orthorhombic Ba2CuH6 in Cmce; GGA-PBEsol; computed band gap 0.0 eV
orthorhombic Ti3Zn in Pmm2, biaxial ε∥ = +1.5%, (001) plane; r²SCAN; density of states within about 0.2 eV of the Fermi level 0.899 states/eV per atom; mean Fermi velocity 1.548 10⁵ m/s
monoclinic As6CrFe2 in P2/m; GGA-PBE; net magnetic moment 0.2 μB/atom
cubic Ca2FeH6 in Fm-3m; r²SCAN; volume 9 Å³/atom
cubic GeNi2O4 in Fd-3m, moments aligned ferromagnetically; GGA-PBEsol; lattice constant a 8.200 Å; density 6.121 g/cm³; mean distance to the nearest neighbour 1.866 Å; vs expt.: GeNi2O4 (spinel, Fd-3m): a = 8.221 Å
O2Sn, ultrathin sheet; HSE; ionization energy 9.6 eV
HfTiZr2S8 in C222, +1.5% biaxial strain in the (100) plane; GGA-PBE; lattice constant a 7.002 Å; lattice constant b 11.27 Å; lattice constant c 7.200 Å; density 3.888 g/cm³; mean distance to the nearest neighbour 2.482 Å; shortest distance from Hf to its first shell of neighbours 2.516 Å
SnGeO4 in I-4m2, +1.2% uniaxial strain along [001]; rigid-ion Morse (force field) (remark: without LO-TO splitting); highest zone-center phonon frequency 840 cm-1
HfZrO4 in P-4m2; r²SCAN; computed band gap 4.8 eV
Y3Sc4N7 in R-3m, R-3m order with 43% unlike pairs; TPSS (remark: doubtful: it includes the strain energy of another functional's geometry); energy relative to the R3m order -1.355 meV/atom
orthorhombic AlCuRu2 in Pmn21, biaxial ε∥ = +1.5%, (001) plane; GGA-PBEsol; longest distance from Cu to its first shell of neighbours 2.715 Å; strain normal to the (001) plane -1.427 %
zinc blende CrSb in F-43m; r²SCAN (remark: doubtful: it includes the strain energy of another functional's geometry); formation energy 0.3 eV/atom; vs expt.: CrSb (P63/mmc): formation enthalpy -6 kJ/mol, or -0.031 eV per atom (give or take 0.028, at 298 K, by direct synthesis calorimetry)
monoclinic As4Co3Ni3P2 in Cm; r²SCAN; density of states within about 0.4 eV of the Fermi level 0.422 states/eV per atom
rhombohedral As5B4In in R3m; GGA-PBE; density of states within about 0.2 eV of the Fermi level 0.202 states/eV per atom
orthorhombic CdP2 in Pna21; GGA-PBEsol; formation energy -0.1 eV/atom
Ga2CS in R3m, +1% uniaxial strain along [0001]; HSE06@PBE; computed band gap 1.8 eV
ScB3N4 in Imm2, at 3 GPa; rVV10; volume 9 Å³/atom
tetragonal O6PbSn2Sr in I-42m, under uniaxial strain of +2% in the [001] direction; GGA-PBE; lattice constant a 5.720 Å; lattice constant c 8.547 Å; density 7.460 g/cm³; mean distance to the nearest neighbour 2.201 Å; shortest distance from O to its first shell of neighbours 2.076 Å; longest distance from O to its first shell of neighbours 2.137 Å
tetragonal Li2O6SnW in P4/m, 2.5 GPa; LAK; computed band gap 3.2 eV
rhombohedral CaMgO2 in R-3m, biaxial ε∥ = +2%, (11-20) plane; PBE+D3; hole mass (harmonic mean over directions) 0.924 m_e
tetragonal Cd2SSe in P4/nmm; rev-vdW-DF2 (remark: doubtful); density of states within about 0.2 eV of the Fermi level 0.111 states/eV per atom
monoclinic Br2Mn in C2/m, 4.5 GPa; rev-vdW-DF2; lattice constant a 6.398 Å; lattice constant b 3.701 Å; lattice constant c 5.810 Å; density 5.185 g/cm³; mean distance to the nearest neighbour 2.619 Å; shortest distance from Mn to its first shell of neighbours 2.619 Å; vs expt.: Br2Mn (P-3m1) at ambient pressure: density 4.385 g/cm³ (298 K, specific gravity 25/4 C)
GaAl3N4 in Pm, +3.6% uniaxial strain along [100], other dimensions held; HSE06@PBE; computed smallest direct gap 4.463 eV; vs expt.: GaAl3N4 (alloy, P63mc): band gap 5.2 eV (film, doped, 295 K, photoluminescence)
cubic Br6K2Re in Fm-3m, biaxial ε∥ = -2%, (111) plane; GGA-PBE (remark: not the ground state); largest spin moment on one atom 1.928 μB; energy relative to the unstrained cell 2.039 meV/atom; mean in-plane stress, positive in tension -0.518 GPa
orthorhombic IrPdSi2 in Pmn21; MACE-MPA-0 (machine-learned potential); shear modulus (Hill average) 76.81 GPa; Young's modulus (Hill average) 201.3 GPa
tetragonal Br2Cr in P42/mnm, 3 GPa; HSE; net magnetic moment 1.3 μB/atom
6H-SiC in P63mc, +1.2% biaxial strain in the (11-20) plane; PET-OMat-S (machine-learned potential); volume 11 Å³/atom; vs expt.: unstrained SiC (6-layer polytype, P63mc): volume 10.36 Å³/atom (diffraction)
rhombohedral NiO3Tl in R3c; GGA-PBE; lattice constant a 5.382 Å; lattice constant c 13.32 Å; density 9.274 g/cm³; mean distance to the nearest neighbour 2.009 Å
orthorhombic GeHgSe2 in Pmn21, biaxial ε∥ = +1.2%, (001) plane; GGA-PBE (remark: doubtful: it relaxed to a cell whose proportions differ from the given one's by over 8%); volume 27 Å³/atom
trigonal CuPd5Sn6 in P-3m1; DFT-LDA; formation energy -0.5 eV/atom
MoSe8W3, ultrathin sheet; HSEsol; ionization energy 5.6 eV
SnSrTi2O6 in P4mm; SevenNet-l3i5 (machine-learned potential); formation energy -2.7 eV/atom